LiRhZn (Pm) by r2SCAN+SOC → density of electronic states g(E) within roughly 0.4 eV on either side of the Fermi level 0.538 states/eV per atom
CsCl-type PdAl, gallium substitutional on palladium, 25% Ga by DFT (PBEsol) → density of electronic states g(E) within roughly 0.4 eV on either side of the Fermi level 0.274 states/eV per atom
La-Cu-Zn compound La$_{3}$Cu$_{8}$Zn (P3m1, no. 156), neutral copper vacancy (next to 6 Cu, 5 La and 1 Zn), 36-atom cell by DFT (PBEsol) → density of electronic states g(E) within roughly 0.4 eV on either side of the Fermi level 0.581 states/eV per atom
Ti$_{4}$SiN$_{3}$ (P6$_{3}$/mmc, no. 194), tin substitutional on silicon, 25% Sn by DFT (PBEsol) → density of electronic states g(E) within roughly 0.4 eV on either side of the Fermi level 0.461 states/eV per atom
Lu-Rh compound Lu$_{5}$Rh$_{3}$ (P6$_{3}$/mcm, no. 193), neutral antisite rhodium on the lutetium sublattice (8-fold site), 32-atom cell by HSE06 hybrid DFT → density of electronic states g(E) within roughly 0.4 eV on either side of the Fermi level 0.460 states/eV per atom
nickel silicide (Ni$_{3}$Si$_{4}$) (R$\bar{3}$m, no. 166), aluminum substitutional on silicon (6-fold site), 1 in 16 by HSE06 hybrid DFT → density of electronic states g(E) within roughly 0.4 eV on either side of the Fermi level 0.242 states/eV per atom
Ru-Cu-Al compound Ru$_{2}$Cu$_{7}$Al$_{3}$ (P3m1, no. 156), zinc substitutional on copper (next to 4 Al and 10 Cu), 14.3% Zn by DFT-LDA → density of electronic states g(E) within roughly 0.4 eV on either side of the Fermi level 0.530 states/eV per atom
PdTeI (P4$_{2}$/mmc, no. 131), selenium substitutional on tellurium, 1 in 8 by r2SCAN+SOC (remark: doubtful) → density of electronic states g(E) within roughly 0.4 eV on either side of the Fermi level 0.427 states/eV per atom
Zr2Mo2SiGe (P21/m) by DFT (PBEsol) → density of electronic states g(E) within roughly 0.4 eV on either side of the Fermi level 0.476 states/eV per atom, polycrystalline shear modulus in the Voigt-Reuss-Hill approximation 101.1 GPa, modulus of elasticity (Hill average) 257.1 GPa, highest phonon frequency at q = 0 for the cell used in the calculation 396.3 1/cm, energy of mixing ΔE$_{mix}$ (reference states: ZrMoSi and ZrMoGe, both in space group Pnma) -0.983 meV atom⁻¹, Voigt-Reuss-Hill Poisson ratio ν$_{VRH}$ 0.271
barium lanthanum telluride (BaLaTe$_{2}$) (R$\bar{3}$m, no. 166), phosphorus substitutional on tellurium, 1 in 14 by r2SCAN+SOC → density of electronic states g(E) within roughly 0.4 eV on either side of the Fermi level 0.464 states/eV per atom
scandium zirconium sulfide (Sc$_{2}$ZrS$_{3}$) (P6$_{3}$/mmc, no. 194), neutral native scandium interstitial, 36-atom cell by vdW-DF-cx → density of electronic states g(E) within roughly 0.4 eV on either side of the Fermi level 0.520 states/eV per atom
Mo3VS7Te (Pm), Sb substituting for S (site 7 of 7), 1 in 14 by DFT-LDA → density of electronic states g(E) within roughly 0.4 eV on either side of the Fermi level 0.367 states/eV per atom
zirconium titanium molybdenum nitride (ZrTi$_{2}$MoN$_{2}$) (P2/m, no. 10) by DFT-LDA → density of electronic states g(E) within roughly 0.4 eV on either side of the Fermi level 0.521 states/eV per atom
D03-ordered Fe$_{3}$Al, lithium substitutional on aluminum, 1 in 8 by r2SCAN meta-GGA → density of electronic states g(E) within roughly 0.4 eV on either side of the Fermi level 0.699 states/eV per atom, spin polarization near E$_{F}$ -52.29 %, M$_{tot}$ per cell 60.46 μ_B, maximum site-projected spin moment 2.825 μ_B
TaBSe (R$\bar{3}$m, no. 166), neutral tantalum vacancy, 24-atom cell by r2SCAN+D3(BJ) → density of electronic states g(E) within roughly 0.4 eV on either side of the Fermi level 0.299 states/eV per atom
La2Pt3InGa4 (P-4m2), neutral In-on-La antisite, 30-atom cell by HSE06 hybrid DFT → density of electronic states g(E) within roughly 0.4 eV on either side of the Fermi level 0.415 states/eV per atom
Ba2Ag6As5 (I4/mmm) by optB88-vdW → density of electronic states g(E) within roughly 0.4 eV on either side of the Fermi level 0.243 states/eV per atom
Ni-Cu compound NiCu$_{4}$ (I4/mmm, no. 139) by HSE06 hybrid DFT → density of electronic states g(E) within roughly 0.4 eV on either side of the Fermi level 0.325 states/eV per atom
Ca4LaY3Te8 (R-3m) by BEEF-vdW → density of electronic states g(E) within roughly 0.4 eV on either side of the Fermi level 0.512 states/eV per atom
NaTi5Se8 (C2/m), neutral Se interstitial, 28-atom cell by DFT-LDA → density of electronic states g(E) within roughly 0.4 eV on either side of the Fermi level 0.670 states/eV per atom
RhPd7 (Fm-3m) by HSE06 hybrid DFT → density of electronic states g(E) within roughly 0.4 eV on either side of the Fermi level 1.195 states/eV per atom
Mn2Al (I4/mmm), Co substituting for Mn, 1 in 18 by DFT-LDA → density of electronic states g(E) within roughly 0.4 eV on either side of the Fermi level 0.906 states/eV per atom
HfMoCr4 (F-43m), Zr substituting for Hf, 1 in 4 by r2SCAN meta-GGA → density of electronic states g(E) within roughly 0.4 eV on either side of the Fermi level 0.994 states/eV per atom
rock-salt CrN (Fm$\bar{3}$m, no. 225) by MS1 (remark: not the ground state) → density of electronic states g(E) within roughly 0.4 eV on either side of the Fermi level 0.529 states/eV per atom, spin polarization near E$_{F}$ 77.34 %, maximum site-projected spin moment 2.700 μ_B; vs experimental value: ordered moment = 2.4 μB (for Cr, in the orthorhombic phase below the Néel point, by neutron diffraction)